{"formula": "BaMg₂Bi₂", "sg": "I4/mmm, no. 139", "xc": "r2SCAN+rVV10", "cell volume per atom [Å³ per atom]": 32.0, "expt.": "BaMg2Bi2 (P-3m1): volume 33.63 Å³/atom (diffraction)"}
{"formula": "Mg₂Ti₃Pd₁₉Au₄", "sg": "C2/m, no. 12", "xc": "r2SCAN", "cell volume per atom [Å³ per atom]": 15.3}
{"formula": "Na₃BiO₄", "sg": "P2/c, no. 13", "xc": "r2SCAN+rVV10", "cell volume per atom [Å³ per atom]": 12.8, "expt.": "volume 13.08 Å³/atom (diffraction)"}
{"formula": "Na₄B₂O₅", "sg": "C2/c, no. 15", "xc": "HSE06", "cell volume per atom [Å³ per atom]": 13.0, "expt.": "volume 11.42 Å³/atom (diffraction)"}
{"formula": "Y₆NiGa₃Ge₂", "sg": "P2₁/m, no. 11", "xc": "r2SCAN", "cell volume per atom [Å³ per atom]": 23.0}
{"formula": "Mn₂Co₃Sb₄", "sg": "P4₂/m, no. 84", "xc": "r2SCAN", "cell volume per atom [Å³ per atom]": 19.3}
{"formula": "La4IrCu2Si3HBr", "sg": "P3m1", "xc": "r2SCAN", "cell volume per atom [Å³ per atom]": 21.7}
{"formula": "NaNd₂FeO₆", "sg": "P2₁, no. 4", "xc": "r2SCAN+U", "cell volume per atom [Å³ per atom]": 13.0}
{"formula": "Li₂Ba₃CaSi₂N₆", "sg": "Cc, no. 9", "xc": "r2SCAN", "cell volume per atom [Å³ per atom]": 16.1}
{"formula": "Pt₂ZrAl", "sg": "P6₃/mmc, no. 194", "xc": "PBEsol", "cell volume per atom [Å³ per atom]": 16.9}
{"formula": "NaCa₃Dy₂Ru₆Si₆", "sg": "P4mm, no. 99", "xc": "r2SCAN", "cell volume per atom [Å³ per atom]": 20.1}
{"formula": "Ti₂TaAl₉", "sg": "I4/mmm, no. 139", "xc": "r2SCAN", "cell volume per atom [Å³ per atom]": 15.7}
{"formula": "Ta₃C", "sg": "P6₃/mmc, no. 194", "xc": "r2SCAN", "cell volume per atom [Å³ per atom]": 15.1}
{"formula": "WMo₂GaSi₅", "sg": "P1, no. 1", "xc": "r2SCAN", "cell volume per atom [Å³ per atom]": 13.6}
{"formula": "KSr₂Ir₆Si₆", "sg": "Fmmm, no. 69", "xc": "r2SCAN", "cell volume per atom [Å³ per atom]": 18.0}
{"formula": "MgSn₃Si₂Te₈", "sg": "R3̄m, no. 166", "xc": "r2SCAN+rVV10", "cell volume per atom [Å³ per atom]": 32.0}